1. GeSiO4 in Cmmm, (100) plane strained biaxially by +0.5%: PET-OMAD-S (machine-learned potential) energy relative to the unstrained cell 0.917 meV/atom, mean in-plane stress, positive in tension 3.309 GPa
2. VCuBr2F in P2/m, at 5 GPa: PBEsol+U net magnetic moment 0.60 μB per atom
3. MoReSe3Te in P3m1, at 6 GPa: LDA theoretical band gap 0.00 eV
4. HfSi7C8 in P3m1, constrained to the GeSi7C8 lattice: GLLB-SC theoretical band gap 2.04 eV
5. AuBr (gold bromide) in P42/ncm, -1.5% [100] uniaxial strain: PBE0@PBE theoretical smallest direct gap 3.131 eV
6. intermetallic RhCo in Fd-3m: r2SCAN (remark: doubtful: it includes the strain energy of another functional's geometry) energy relative to the R-3m order -20.95 meV/atom
7. Ba2FeTaO6 in Fm-3m: PBEsol volume 13.2 Å³ per atom
8. intermetallic Na2MgSn in P63/mmc, +2% [0001] uniaxial strain: WC volume 28.1 Å³ per atom [measured: unstrained Na2MgSn (P63/mmc): volume = 27.85 Å³/atom (293 K, diffraction)]
9. MnBi2Te4 (manganese bismuth telluride) in R-3m: MACE-MPA-0 (machine-learned potential) (remark: doubtful: it includes the strain energy of another functional's geometry) formation energy -0.23 eV per atom
10. PbZnSeTe in R3m, constrained to the CaZnSeTe lattice: PBEsol density of states within about 0.2 eV of the Fermi level 0.120 states/eV per atom
11. Sc3AlN4 (scandium aluminum nitride) in Pmmm, (100) plane strained biaxially by +1.5%: LDA lowest optical phonon at the zone centre (negative if imaginary) -46.07 cm⁻¹
12. Sr4TiCr2O10 in Imm2: PBE+U volume 12.6 Å³ per atom